Calculated properties

Task: estimate the RPBE result for Mg3Cd3S5Se (Pmm2).
Answer: electron effective mass m* 0.25 m_0

Task: estimate the GW (G0W0@PBE) result for GeSiO4 (F-43m) (on the lattice of ZrSiO4).
Answer: computed band gap 3.84 eV

Task: estimate the MS2 result for SiO2 (P6222) (at 4 GPa).
Answer: V/N 13.3 Å³ per atom
In experiments on SiO2 (P6222) at ambient pressure, the volume is 13.23 Å³/atom (diffraction).

Task: estimate the mBJ result for NiMgO2 (R-3m) (+2.4% biaxial strain in the (0001) plane) (remark: doubtful).
Answer: harmonic mean of the directional hole effective masses 2.052 m_0

Q: What does HSE06 give for Cu4HgCdSi2Se8 (Pm)?
A: The computed smallest direct gap is 1.287 eV.

Task: estimate the SevenNet-l3i5 (machine-learned potential) result for Cu2Na3F5 (I4/mmm) (remark: doubtful: it relaxed to a cell whose proportions differ from the given one's by over 8%; without LO-TO splitting).
Answer: ω_max(Γ) 324 cm⁻¹

Task: estimate the SCAN result for GaIn2PAs2 (Cm) (+1% uniaxial strain along [001], other dimensions held).
Answer: computed smallest direct gap 0.356 eV

Q: What does rev-vdW-DF2 give for GeBiSb3Te7 (P3m1) (-1.2% biaxial strain in the (0001) plane)?
A: The relative change in the (0001) interplanar spacing is 1.312 %.

Task: estimate the GLLB-SC result for CdSnS2 (P3m1) (on the lattice of CdZnS2).
Answer: computed band gap 0.24 eV

Q: What does LAK give for In2O2Te (I4/mmm)?
A: The density of states within about 0.2 eV of the Fermi energy is 0.183 states/eV per atom.

Task: estimate the PBE result for AlV3 (Pm-3n) (no spin).
Answer: V/N 13.9 Å³ per atom

Task: estimate the r²SCAN result for WNbCN (Pmma) (-4.5% biaxial strain in the (001) plane).
Answer: distance from W to its farthest first-shell neighbor 2.164 Å and relative change in the (001) interplanar spacing 2.958 %

Q: What does PBEsol give for Pb2SSe (R-3m)?
A: The unit-cell edge length a is 4.243 Å, the lattice constant c is 83.14 Å, the ρ is 8.078 g cm⁻³ and the mean nearest-neighbour distance is 2.994 Å.

Task: estimate the PBEsol result for SnTiCaSrO6 (I-4).
Answer: computed band gap 2.84 eV

Q: What does PBEsol give for Zn5MgO6 (Cm) (-1.5% biaxial strain in the (001) plane)?
A: The electron effective mass m* is 0.20 m_0.

Task: estimate the BLYP result for A15 trivanadium silicide.
Answer: density of states within about 0.2 eV of the Fermi energy 1.620 states/eV per atom

Q: What does PBEsol give for Ti3WSi4 (Pmmm)?
A: The V/N is 14.2 Å³ per atom.

Task: estimate the PET-MAD-S 1.6 (machine-learned potential) result for Hf2Nb2CN3 (R-3m).
Answer: bulk modulus B 239 GPa

Q: What does PET-OMAD-S (machine-learned potential) give for BiAgO2 (P4mm) (at 1.5 GPa)?
A: The V/N is 14.7 Å³ per atom.

Q: What does PBE give for La2ScAlO6 (P-6m2)?
A: The computed band gap is 3.23 eV.

Q: What does HSE06 give for NbTaLi8K2O10 (P1) (-0.8% biaxial strain in the (010) plane)?
A: The computed band gap is 5.73 eV.

Q: What does PET-OMAD-S (machine-learned potential) give for Ca2Zn3Si (R-3m)?
A: The bulk modulus B is 56 GPa.

Task: estimate the PBE result for CoAu2Cu (C2/m) (+6.75% shear strain between [100] and [010]).
Answer: density of states within about 0.2 eV of the Fermi energy 0.957 states/eV per atom, mean Fermi velocity ⟨v_F⟩ 2.736 10⁵ m/s, spin polarization P close to the Fermi level -70.92 % and largest on-site spin moment 1.740 Bohr magnetons

Q: What does PBE give for CoYS3 (Pm-3m) (remark: doubtful)?
A: The spin polarization P close to the Fermi level is -34.66 % and the largest on-site spin moment is 0.293 Bohr magnetons.

Task: estimate the PBEsol result for W2GeSi3 (Amm2) (-0.75% biaxial strain in the (001) plane) (remark: doubtful).
Answer: density of states within about 0.2 eV of the Fermi energy 0.120 states/eV per atom

Q: What does PBEsol give for Cs2KYCl6 (Fm-3m)?
A: The computed smallest direct gap is 5.145 eV.

Q: What does rev-vdW-DF2 give for Mo3WTe8 (Imm2) (+2.4% uniaxial strain along [001])?
A: The distance from W to its farthest first-shell neighbor is 2.750 Å and the average lateral strain is -0.487 %.

Q: What does GFN1-xTB (tight binding) give for SiGe (Pmma) (-1.2% biaxial strain in the (100) plane)?
A: The lowest zone-centre optic mode frequency (negative when imaginary) is 78.35 cm⁻¹.

Task: estimate the GW (G0W0@PBEsol) result for barium metatitanate (Amm2) (+1.5% uniaxial strain along [001], other dimensions held).
Answer: computed smallest direct gap 4.266 eV
When unstrained BaTiO3 (tetragonal, P4mm) is measured, the smallest direct gap is 3.05 eV (single crystal, 298 K, from k^2 extrapolation, optical absorption edge).

Task: estimate the PBEsol result for Bi2Mg2Ba (P-3m1).
Answer: C33 59.52 GPa, C44 25.66 GPa, ν (Hill average) 0.238, longitudinal wave velocity of the polycrystalline aggregate 3.295 km s⁻¹, v_t (polycrystal) 1.932 km s⁻¹ and elastic-constant Debye temperature T_D 198.3 K

Q: What does rev-vdW-DF2 give for CdGe2I6 (P-3m1)?
A: The computed band gap is 1.80 eV.

Q: What does MACE-MPA-0 (machine-learned potential) give for HfTiS4 (I-4m2) (remark: without LO-TO splitting)?
A: The ω_max(Γ) is 298 cm⁻¹.